Calculated properties

## Y6In2CO (Fm-3m), B substituting for O, 1 in 4
DFT (PBEsol) results
substitutional energy: 6.45 eV

## PdAsS (P2$_1$3)
optB86b-vdW results
electronic DOS in a window of about ±0.4 eV centered on the Fermi energy: 0.439 states/eV per atom

## YAu$_2$Ga$_2$ (I4/mmm), (100)-oriented surface, 4.0 Å thick film
rMS-RPBEl results
electronic DOS in a window of about ±0.2 eV centered on the Fermi energy: 0.635 states/eV per atom

## RuCo$_2$PtAl$_4$ (R$\bar{3}$m), neutral Ru antisite on the Pt site, calculated in a cell of 32 atoms
DFT (PBEsol) results
electronic DOS in a window of about ±0.4 eV centered on the Fermi energy: 0.317 states/eV per atom

## NbPt$_2$ (Immm), Na on the Nb site, on 1 of 9 sublattice sites
HISS results
electronic DOS in a window of about ±0.4 eV centered on the Fermi energy: 0.398 states/eV per atom

## Li$_3$PO$_4$ (lithium orthophosphate) (I$\bar{4}$2m)
HSE06 hybrid DFT results
remark: doubtful: it includes the strain energy of another functional's geometry
heat of formation: -2.54 eV atom⁻¹
experimental value: Li3PO4 (Pmn21): formation enthalpy = -2096 kJ/mol, or -2.715 eV/atom (powder, 298.15 K, evaluated thermochemical data)

## Ti$_4$Ru (R$\bar{3}$m), (11$\bar{2}$0)-oriented surface, 4.4 Å thick film
r²SCAN+SOC results
calculated band gap E$_g$: 0.00 eV

## Pb$_2$SeTe (Pmn2$_1$)
SevenNet-l3i5 (machine-learned potential) results
heat of formation: -0.48 eV atom⁻¹

## Ru$_2$CuAl$_3$, (010)-oriented slab, around 12 Å thick, {110} surface in the parent cubic setting, substitutional Ir on the outermost Ru sites
DFT (PBEsol) results
mean nearest-neighbour (NN) spacing: 2.531 Å
geometric thickness (center to center of the outermost atoms): 10.92 Å
substituent–host NN distance in the slab: 2.486 Å

## KAuCl2 (P63/mmc), (11-20) surface, 12.4 Å film
PET-OMAD-S (machine-learned potential) results
surface formation energy: 0.09 J m⁻²

## Cu$_4$ZnHgSn$_2$Se$_6$Te$_2$ (Cm)
SevenNet-0 (machine-learned potential) results
shear modulus (VRH average): 11.70 GPa
Hill Young's modulus E$_H$: 32.46 GPa
highest Gamma-point phonon wavenumber of the calculated cell: 193.4 cm⁻¹
mixing enthalpy with respect to Cm Cu$_2$HgSnSe$_3$Te and Cm Cu$_2$ZnSnSe$_3$Te: 2.187 meV per atom
Poisson's ratio (Voigt–Reuss–Hill average): 0.387
polycrystalline longitudinal elastic wave velocity v$_l$: 3.275 km s⁻¹

## Al4CO4 (Cmc21), Nb substituting for Al (site 3 of 3), 12.5% Nb
r2SCAN meta-GGA results
total magnetization of the cell: 2 Bohr magnetons

## Cu$_3$NbS$_3$Se (R3m), Mg on the Cu site, on 1 of 12 sublattice sites
HSE06 hybrid DFT results
calculated maximum bandgap in the neighbourhood of the Fermi energy: 1.678 eV
calculated energy separation between the highest filled and lowest empty states: 0.333 eV
total magnetization of the cell: 1 Bohr magnetons
largest atomic spin magnetic moment: 0.500 Bohr magnetons

## Ta$_2$Te$_3$, Cl on the Te site (site 2 of 3) in a sheet, on 1 of 18 sublattice sites
HSE06 hybrid DFT results
electronic DOS in a window of about ±0.4 eV centered on the Fermi energy: 0.247 states/eV per atom

## Ga4BAs4Sb (R3m), neutral B vacancy, 40-atom cell
DFT (PBEsol) results
calculated energy separation between the highest filled and lowest empty states: 0.000 eV

## BiSb$_3$Se$_4$Te$_2$ (Cm), two-dimensional structure, 3 layers thick
HSE03 results
remark: doubtful: the result may owe much to the strain of another method's geometry
calculated minimum direct band gap: 0.932 eV

## Rb$_2$MgMnF$_6$ (P4/mmm), Ag on the Mg site, on 1 of 4 sublattice sites
optB88-vdW results
remark: not the ground state
total magnetization of the cell: 19 Bohr magnetons
largest atomic spin magnetic moment: 4.375 Bohr magnetons

## BaSr$_3$Se$_3$Te (Pmmm)
AM05 results
remark: doubtful: it includes the strain energy of another functional's geometry
mixing enthalpy with respect to Pmmm Ba$_4$Se$_3$Te and Pmmm Sr$_4$Se$_3$Te: 7.120 meV per atom

## Ba7BiSb2O2 (I4/mmm)
optPBE-vdW results
electronic DOS in a window of about ±0.4 eV centered on the Fermi energy: 0.520 states/eV per atom

## BiSb3SeTe5 (Pm)
r²SCAN+D3(BJ) results
heat of formation: -0.19 eV atom⁻¹

## MgTiNi2Sb2 (I-42d)
PET-OMat-S (machine-learned potential) results
incompressibility: 104 GPa

## Cd$_2$Zn$_2$S$_3$Se (Amm2), neutral missing Se atom, 32-atom supercell, elemental reference states
AM05 results
remark: doubtful: it includes the strain energy of another functional's geometry
ΔE$_f$: 2.53 eV

## Sc2SnO2 (I4/mmm), (100) surface, 3.6 Å film
HSE06 hybrid DFT results
remark: doubtful: it includes the strain energy of another functional's geometry
surface formation energy: 0.90 J m⁻²

## Mg$_4$TeS$_3$ (Cm)
r2SCAN meta-GGA results
shear modulus (VRH average): 18.32 GPa
Hill Young's modulus E$_H$: 49.21 GPa
mixing enthalpy with respect to P63mc MgTe and P63mc MgS: 50.89 meV per atom
Poisson's ratio (Voigt–Reuss–Hill average): 0.343
polycrystalline longitudinal elastic wave velocity v$_l$: 5.373 km s⁻¹
transverse sound velocity v$_t$ of the polycrystalline aggregate: 2.624 km s⁻¹

## Y$_8$GaSe$_4$S$_3$ (R$\bar{3}$m)
WC results
remark: doubtful: it includes the strain energy of another functional's geometry
heat of formation: -1.85 eV atom⁻¹

## MgMn$_2$F$_6$ (R$\bar{3}$), (0001)-oriented surface, 5.1 Å thick film
r2SCAN meta-GGA results
surface formation energy: 0.09 J m⁻²

## MgGa$_2$ (I4/mmm), (110)-oriented surface, 6.4 Å thick film
r2SCAN meta-GGA results
E$_{vac}$ − E$_F$: 3.91 eV

## In$_3$Ga$_2$As$_4$Sb (R3m)
DFT-LDA results
remark: doubtful: it includes the strain energy of another functional's geometry
heat of formation: -0.16 eV atom⁻¹

## Sr2SnO4 (P42/ncm), Bi substituting for Sn, 1 in 4
TM results
remark: doubtful
total magnetization of the cell: 0.375 Bohr magnetons
largest atomic spin magnetic moment: 0.075 Bohr magnetons

## Ti$_2$Nb$_5$Mo (I4/mmm), Ta on the Nb site (8-fold site), 10% Ta doping
r²SCAN+SOC results
electronic DOS in a window of about ±0.4 eV centered on the Fermi energy: 1.395 states/eV per atom

## Si$_6$CGe$_5$ (C222), neutral missing Ge atom (site 2 of 3), calculated in a cell of 24 atoms
HSE06 hybrid DFT results
calculated energy separation between the highest filled and lowest empty states: 0.000 eV

## K$_2$PbHfSe$_4$ (P2/m), neutral K antisite on the Pb site, calculated in a cell of 32 atoms
HSE06 hybrid DFT results
remark: doubtful
total magnetization of the cell: 0.000 Bohr magnetons
largest atomic spin magnetic moment: 0.000 Bohr magnetons